Calculated properties

Within PBEsol+SOC, TaNb2C3 [C2/m] (ordered, space group C2/m) is found to have a near-Fermi-level density of states (DOS, window half-width ≈ 0.4 eV) of 0.357 states/eV per atom.
Mn2Fe3PdNi4 [P4mm] was studied in DFT-r2SCAN, where its net magnetization equals 1.98 μB/atom.
Within DFT-PBE, TiMnO4 [Cmmm] is found to have a cell volume per atom of 10.1 Å³ per atom.
ordered Ga1.5Al0.5O3 [R3] (uniaxial strain ∥ [0001]: +1.5%) was studied in DFT-PBEsol, where its average Poisson strain equals -0.325 %.
BaRhAgIn2 [I4mm] was studied in DFT-PBEsol, where its near-Fermi-level density of states (DOS, window half-width ≈ 0.2 eV) equals 0.605 states/eV per atom.
WCrN [P4/nmm] (+2% uniaxial strain along [110]) was studied in PET-OMat-S (machine-learned potential), where its energy difference ΔE with respect to the unstrained lattice equals 8.295 meV per atom and its uniaxial tensile stress (negative in compression) equals 11.99 GPa.
WVGe2Si2 [P4mm] was studied in DFT-r2SCAN, where its calculated band gap Eg equals 0.00 eV.
CeOS [F-43m] was studied in DFT-r2SCAN (remark: doubtful: it includes the strain energy of another functional's geometry), where its formation energy from the elements equals -2.40 eV atom⁻¹.
Within PET-MAD-S 1.6 (machine-learned potential), alpha-quartz silicon dioxide [P3_221] (uniaxial strain ∥ [11-20]: +1%) is found to have a cell volume per atom of 12.7 Å³ per atom. In experiments on unstrained SiO2 (P3221), the volume is 13.03 Å³/atom (diffraction).
Y2InGaO6 [P-6m2] was studied in DFT-PBE, where its cell volume per atom equals 13.7 Å³ per atom.
Within DFT-PBEsol, Cs3Cl2Br [P-3m1] is found to have an average high-frequency dielectric constant of 2.846, a long-wavelength refractive index n∞ averaged over polarisation directions of 1.687 and an optical birefringence (extraordinary minus ordinary) of -0.003.
HfZrO4 [Cmmm] was studied in DFT-PBE, where its calculated band gap Eg equals 3.82 eV.
Re2MoO9 [P4/mmm] ((001) plane strained biaxially by +2.4%) was studied in DFT-PBE, where its near-Fermi-level density of states (DOS, window half-width ≈ 0.4 eV) equals 0.186 states/eV per atom and its average in-plane stress (tensile positive) equals 13.17 GPa.
ScGaN2 [P2/m] was studied in PET-OMAD-S (machine-learned potential), where its formation energy from the elements equals -1.10 eV atom⁻¹.
Ga5AlSb6 [P31m] was studied in PET-OMat-S (machine-learned potential), where its G_VRH equals 27.59 GPa, its Young's modulus (Voigt–Reuss–Hill average) equals 68.54 GPa, its elastic constant C11 equals 83.97 GPa, its elastic constant C12 equals 29.48 GPa, its elastic constant C13 equals 19.47 GPa and its elastic constant C33 equals 94.18 GPa.
Within DFT-PBE, GaN (gallium(III) nitride) [P6_3/mmc] (remark: without LO-TO splitting) is found to have a highest phonon wavenumber at q = 0 (without LO–TO splitting) of 576 cm⁻¹. Experimentally, GaN (F-43m) has a highest zone-centre phonon of 552 cm⁻¹.
epsilon-Cu3Sn [Pmmn] was studied in BLYP, where its near-Fermi-level density of states (DOS, window half-width ≈ 0.2 eV) equals 0.291 states/eV per atom.
Mg3Ag2Te4 [P-43m] was studied in PET-OMat-S (machine-learned potential), where its K0 equals 38 GPa.
Fe5Co4Ni [P4/mmm] was studied in DFT (LDA), where its near-Fermi-level density of states (DOS, window half-width ≈ 0.2 eV) equals 1.053 states/eV per atom, its spin polarization near the Fermi level equals -72.29 % and its maximum site-projected spin moment equals 2.585 Bohr magnetons.
CdSnSiGeO7 [P1] (+2% equibiaxial strain in (001), other strain components zero) was studied in DFT-PBE, where its energy difference ΔE with respect to the unstrained lattice equals 9.171 meV per atom and its average in-plane stress (tensile positive) equals 5.807 GPa.
Within DFT-PBE, MgTiCo6C2 [P4/mmm] (remark: doubtful: it includes the strain energy of another functional's geometry) is found to have a formation energy from the elements of -0.20 eV atom⁻¹.
GeSi5C5Sn [R3] was studied in DFT-PBE, where its elastic constant C13 equals 38.65 GPa, its elastic constant C33 equals 386.0 GPa, its elastic constant C44 equals 99.92 GPa, its VRH Poisson's ratio equals 0.185, its estimated Vickers hardness (empirical correlation) equals 19.04 GPa and its polycrystalline longitudinal sound velocity equals 8.806 km/s.
Within SevenNet-0+D3(BJ) (machine-learned potential), In2GaAlO6 [R3] (remark: without LO-TO splitting) is found to have a highest phonon wavenumber at q = 0 (without LO–TO splitting) of 636 cm⁻¹.
SnCSi2O8 [C2] was studied in SevenNet-0 (machine-learned potential), where its K0 equals 32 GPa.